Cr3Pt (space group Pm-3n) was studied in r2SCAN, where its V/N equals 13.9 Å^3/atom. In experiments on it, the volume is 13.08 Å³/atom (diffraction).